First-principles data

## Ba2SrCu6Al3 (C2/m)
r²SCAN+D3(BJ)-ATM results
ΔEf: -0.21 eV/atom

## CaFI (P4/nmm)
PET-MAD-S 1.6 (machine-learned potential) results
ΔEf: -3.16 eV/atom

## Ca3Al2Te6 (R3), -2% biaxial strain in the (0001) plane
PBEsol results
remark: doubtful
static dielectric constant: 13.3

## Al3B2NP4 (R3m), using the Ga3B2NP4 cell parameters
HISS results
computed bandgap energy: 1.27 eV

## InGa3N4 (Amm2), (001) plane strained biaxially by +1%
HSE06 results
computed direct band gap: 1.938 eV
lab value: InGa3N4 (alloy, P63mc): band gap 2.55 eV (film, 105 nm, 295 K, optical transmission)

## ZrAgIn (F-43m)
PBEsol results
longitudinal wave speed cL in a polycrystal: 4.524 km/s
shear sound speed (polycrystalline): 2.352 km/s
Debye temperature derived from elastic moduli: 279.7 K

## RbKPdBr2Cl2 (P2/m)
HSE06 results
mean nearest-neighbour (NN) separation for bromine: 2.450 Å
mean nearest-neighbour (NN) separation for chlorine: 2.312 Å

## TiTaZn2 (P4/mmm)
SCAN+rVV10 results
remark: doubtful: it includes the strain energy of another functional's geometry
ΔEf: -0.19 eV/atom

## BaMn2Bi2 (I4/mmm), at 2 GPa
PBEsol+SOC results
DOS near EF (about ±0.2 eV): 0.156 states/eV per atom
maximum local spin moment: 3.813 μ_B
magnitude of the largest atomic orbital magnetic moment: 0.097 μ_B
lab value: BaMn2Bi2 (ThCr2Si2-type, I4/mmm) at ambient pressure: ordered moment 3.83 μB (single crystal, for Mn, 4 K, single-crystal neutron diffraction)

## As2SSe2 (C2/m)
HSE06+D3(BJ) results
conduction-band effective mass: 0.16 m_e

## Y2Cu2In (Immm), using the Y2Ir2In cell parameters
PBEsol results
DOS near EF (about ±0.2 eV): 0.780 states/eV per atom
direction-averaged Drude plasma frequency: 3.933 eV
bulk resistivity × MFP, directional mean: 14.41 10⁻¹⁶ Ω m²

## Al3As2Sb (P3m1), at a pressure of 2 GPa
r²SCAN results
remark: without LO-TO splitting
highest Γ-point phonon frequency: 393 cm-1